Simulation summary

In2GeSiO7 (Cm) by DFT (r2SCAN) → calculated band gap 3.2 eV
VC (P-6m2), +1% biaxial strain in the (0001) plane by DFT-PBEsol → volume 9 Å³ per atom [measured: unstrained VC (Fm-3m): volume = 9.14 Å³/atom (diffraction)]
coesite (SiO2) (C2/c), +2.25% biaxial strain in the (001) plane by DFT (LDA) → calculated smallest direct gap 5.543 eV [measured: unstrained SiO2 (P42/mnm): optical gap = 8.75 eV (single crystal, 290 K, optical absorption threshold)]
VGe3 (Pm-3n), -1.5% axial strain in the [111] direction by DFT-PBE (remark: doubtful) → spin polarisation near the Fermi level -36.82 %
ordered SnS1.6Se0.4 (P3m1) by HSE06@PBE → calculated smallest direct gap 1.861 eV
Cd2SnSiO6 (R3), biaxial ε∥ = -1.2%, (10-10) plane by HSE06@PBE → calculated band gap 3.3 eV
Cd3MgS2Se2 (Cmm2) by DFT-PBEsol → energy of formation -0.8 eV per atom
CsCrP2Se7 (C2), pressure: 1 GPa by DFT-PBE → net moment 0.3 μB per atom
In2GaAlSb4 (P-4m2) by DFT-PBEsol → volume 32 Å³ per atom
Pb5GeS4Se2 (C2/m) by DFT-PBE → density 7.182 g/cm³, mean distance to the nearest neighbour 2.917 Å, lattice constant a 21.90 Å, lattice constant b 4.238 Å, lattice constant c 7.364 Å, β of the conventional cell 109.3 °
CuO2 (Cmcm), pressure: 20 GPa by DFT (LDA) → volume 8 Å³ per atom [measured: CuO2 (Fmmm) at ambient pressure: volume = 18.93 Å³/atom (diffraction)]
ZrCl4 (P2/c) by PBE+D3(BJ) (remark: doubtful) → mean electron mass 3.20 electron masses
ordered GeS0.25Se0.75 (Pm) by r2SCAN+rVV10 → volume 23 Å³ per atom
BiSbTe3, two-dimensional crystal, both in-plane lattice constants changed by +0.8% by HSE06@PBE → calculated band gap 1.2 eV
HfSSe, two-dimensional crystal by DFT-PBEsol → hole mass (harmonic mean over directions) 0.192 m_e
chalcopyrite CuGaSe2 (I-42d), +0.5% uniaxial strain along [110] by HSEsol → calculated smallest direct gap 1.250 eV [measured: unstrained CuGaSe2 (chalcopyrite, I-42d): band gap = 1.63 eV (298 K)]